DFT results

| Compound | Symmetry | System | Theory | Calculated lowest direct band-gap energy E_dir [eV] | expt. |
|---|---|---|---|---|---|
| HfTiBr5Cl3 | P1 | -1.5% biaxial strain in the (001) plane | PBE+D3(BJ) | 1.805 | - |
| vacancy-ordered double perovskite cesium tellurium chloride | - | uniaxially strained by -1.5% along [110], zero transverse strain | HSE06@PBE | 3.597 | - |
| Ge4SSe3 | Pm | - | GW (G0W0 from PBE) | 1.322 | - |
| Ga2AlP3 | C222 | biaxial ε∥ = +1.5%, (010) plane | PBE0@PBE | 2.922 | - |
| ilmenite-type lithium tantalate | R-3 | - | DFT (PBEsol) | 4.266 | LiTaO3 (R3c): smallest direct gap 4.9 eV (298 K) |
| GeSb2SeTe3 | - | 2D form, +3.6% in-plane uniaxial strain perpendicular to the shortest lattice vector | PBE0@PBE | 1.367 | - |
| Na3AuH4O4 | Cm | - | PBE+D3(BJ) | 0.159 | - |
| 4H-ZnS | P63mc | started as P63mc (form 1) | GW (G0W0 from PBE) | 3.290 | band gap 3.85 eV (4H) |
| BaMoS4 | I41/a | uniaxially strained by -3% along [001], zero transverse strain | HSE06@PBE | 2.079 | - |
| ordered Sn0.25Si0.75O2 | C2 | - | PBE0 | 6.046 | - |
| Rb2LiInCl6 | P4/mmm | - | HSE06@PBE | 2.715 | - |
| anatase-type SnO2 | I41/amd | +2% uniaxial strain along [001] | LDA (VWN) | 1.915 | unstrained SnO2 (P42/mnm): band gap 3.6 eV (300 K, optical) |